Computed values

Be2ZnSe3 (Cc), Sb substituting for Se (site 1 of 3), 1 in 18 by HSE06 → calculated width of the largest electronic gap close to EF 2.039 eV, calculated electronic gap between occupied and empty levels 0.743 eV, net magnetic moment of the simulation cell (spin only) 1 μB, largest single-site spin moment (m_max) 0.398 μB
MgZn6O7 (R3), neutral O vacancy (site 2 of 3), 28-atom cell by r2SCAN → calculated width of the largest electronic gap close to EF 2.352 eV, calculated electronic gap between occupied and empty levels 2.352 eV
Ga2S2Te (#109), calcium-for-gallium substitution, x_Ca = 4.17% by B3LYP → calculated width of the largest electronic gap close to EF 1.684 eV, calculated electronic gap between occupied and empty levels 1.515 eV, net magnetic moment of the simulation cell (spin only) 1 μB, largest single-site spin moment (m_max) 0.377 μB
cubic perovskite SrSiO3, silver-for-strontium substitution, 1/8 substitution by HSE06 → calculated width of the largest electronic gap close to EF 4.513 eV, calculated electronic gap between occupied and empty levels 0.000 eV
hexagonal LiO (P63/mmc), Cr substituting for Li (site 1 of 2), 1 in 36 by WC → calculated width of the largest electronic gap close to EF 0.512 eV, calculated electronic gap between occupied and empty levels 0.000 eV; vs experimental value: undoped LiO (P63/mmc): optical gap 3.0 eV (powder, 295 K, UV/Vis diffuse reflectance)
PbFCl-type CaHCl, neutral calcium monovacancy, 48 atoms per supercell by PBEsol → calculated width of the largest electronic gap close to EF 3.216 eV, calculated electronic gap between occupied and empty levels 0.000 eV
Li2InAlSe4 (I-42m), neutral Al-on-Li antisite, 40-atom cell by r²SCAN+D3(BJ) → calculated width of the largest electronic gap close to EF 1.853 eV, calculated electronic gap between occupied and empty levels 0.000 eV
Ag4HgGe2S7 (#9), copper-for-silver substitution (site 2 of 4), 1/8 substitution by PBE0 → calculated width of the largest electronic gap close to EF 2.258 eV, calculated electronic gap between occupied and empty levels 2.258 eV
thortveitite (Sc2Si2O7), lead-for-scandium substitution, x_Pb = 16.7% by r²SCAN-L → calculated width of the largest electronic gap close to EF 3.134 eV, calculated electronic gap between occupied and empty levels 0.411 eV
In4Ga2PAs5 (#25) by PBE0 → calculated width of the largest electronic gap close to EF 1.296 eV, calculated electronic gap between occupied and empty levels 1.296 eV
AgAlO2 (P63/mmc) by HSE06 → calculated width of the largest electronic gap close to EF 2.932 eV, calculated electronic gap between occupied and empty levels 2.932 eV; vs experimental value: AgAlO2 (orthorhombic β, Pna21): band gap 2.95 eV
WCl2Br2 (#71), neutral bromine monovacancy (site 1 of 2), 30 atoms per supercell by HSE06 (remark: doubtful) → calculated width of the largest electronic gap close to EF 0.709 eV, net magnetic moment of the simulation cell (spin only) 1 μB, largest single-site spin moment (m_max) 0.128 μB
TiSi2C3 (#44) by LDA → calculated width of the largest electronic gap close to EF 0.933 eV, calculated electronic gap between occupied and empty levels 0.933 eV
MgSiPAs (#24), antimony-for-arsenic substitution, 1/10 substitution by PBEsol → calculated width of the largest electronic gap close to EF 1.033 eV, calculated electronic gap between occupied and empty levels 1.033 eV
CaCu2SiS4 (#121), neutral argon interstitial defect, 32 atoms per supercell by DD-r²SCANH → calculated width of the largest electronic gap close to EF 2.849 eV, calculated electronic gap between occupied and empty levels 2.849 eV
SrHOI (#12) by HSE06 → calculated width of the largest electronic gap close to EF 4.868 eV, calculated electronic gap between occupied and empty levels 4.868 eV
calcium tin oxide (Ca2SnO4) (#55), vanadium-for-tin substitution, 1/4 substitution by r²SCAN+rVV10 → calculated width of the largest electronic gap close to EF 1.508 eV, calculated electronic gap between occupied and empty levels 1.508 eV; vs experimental value: undoped Ca2SnO4 (Pbam): band gap 5.05 eV
Sc2Te3 (P-1), Hf substituting for Sc (site 2 of 5), 1 in 16 by HSE06 → calculated width of the largest electronic gap close to EF 0.708 eV, calculated electronic gap between occupied and empty levels 0.000 eV
Cu2CdSiSe4 (#31), mercury-for-cadmium substitution, 1/4 substitution by r²SCAN0 → calculated width of the largest electronic gap close to EF 2.278 eV, calculated electronic gap between occupied and empty levels 2.278 eV
CdHg2Zn5S8 (P3m1), Sb substituting for S (site 5 of 8), 1 in 24 by HSE06 → calculated width of the largest electronic gap close to EF 0.972 eV, calculated electronic gap between occupied and empty levels 0.000 eV
Na2H4AlO4Cl (#129), neutral chlorine monovacancy, 48 atoms per supercell by PBEsol+D3(BJ) → calculated width of the largest electronic gap close to EF 3.412 eV, calculated electronic gap between occupied and empty levels 0.036 eV
tetragonal BaTiO3, magnesium-for-titanium substitution, x_Mg = 25% by DD-r²SCANH → calculated width of the largest electronic gap close to EF 3.902 eV, calculated electronic gap between occupied and empty levels 0.000 eV; vs experimental value: undoped BaTiO3 (tetragonal, P4mm): band gap 3.2 eV
W2SSeTe2 (#156), neutral selenium monovacancy, 24 atoms per supercell by evGW0@r²SCAN → calculated width of the largest electronic gap close to EF 0.811 eV, calculated electronic gap between occupied and empty levels 0.811 eV
silver lead manganese chloride (Ag2PbMnCl6) (#148), neutral chlorine self-interstitial, 30 atoms per supercell by r2SCAN → calculated width of the largest electronic gap close to EF 1.518 eV, calculated electronic gap between occupied and empty levels 0.374 eV